DFT results

When In2AlN2As (P3m1) is calculated with AM05, the atomic volume is 17.7 Å3/atom. We ran DFT-PBEsol on Ca2InIO6 (R3) and found that its atomic volume is 15.2 Å3/atom. We ran DFT-r2SCAN on MnBeZn2O4 (I-42m) (under uniaxial strain of -2.4% in the [110] direction) and found that its atomic volume is 10.5 Å3/atom. When CsH2PO3S (Cm) is calculated with MACE-MPA-0 (machine-learned potential), the atomic volume is 17.9 Å3/atom. When orthorhombic silicon(IV) sulfide (under uniaxial strain of -0.5% in the [100] direction) is calculated with HSE06+D3, the atomic volume is 26.1 Å3/atom. In the lab, unstrained SiS2 (Ibam) shows a volume of 24.96 Å³/atom (diffraction). We ran N12 on Y2Ir2Cu (Immm) and found that its atomic volume is 19.1 Å3/atom. When MgYNO (P4/mmm) is calculated with LAK, the atomic volume is 12.9 Å3/atom. We ran SG4 on ordered PtS0.5Se0.5 (P-4m2) and found that its atomic volume is 19.7 Å3/atom. We ran r2SCAN+D3(BJ)-ATM+SOC on silver tetrachloroaurate (AgAuCl4) (C2/c) and found that its atomic volume is 24.6 Å3/atom. Measurements on it find a volume of 24.88 Å³/atom (diffraction). When Li2Cu2TiS4 (I-42m) is calculated with DFT-r2SCAN, the atomic volume is 18.9 Å3/atom. We ran DFT-PBEsol on K2HgSiSe4 (I-42m) (under uniaxial strain of +1.2% in the [001] direction) and found that its atomic volume is 26.8 Å3/atom. We ran DFT (LDA) on molybdenum triselenide (MoSe3) (Imma) and found that its atomic volume is 21.8 Å3/atom. When NaCuS (P63/mmc) is calculated with DFT-HSE06, the atomic volume is 18.0 Å3/atom. We ran PET-MAD-S 1.6 (machine-learned potential) on Ba2Ra4As3I3 (P-1) and found that its atomic volume is 45.3 Å3/atom. We ran DFT-HSE06 on CdMg2Se3 (Immm) and found that its atomic volume is 21.3 Å3/atom. We ran r2SCAN+SOC on Y2Rh2PbSi (Imma) and found that its atomic volume is 21.0 Å3/atom.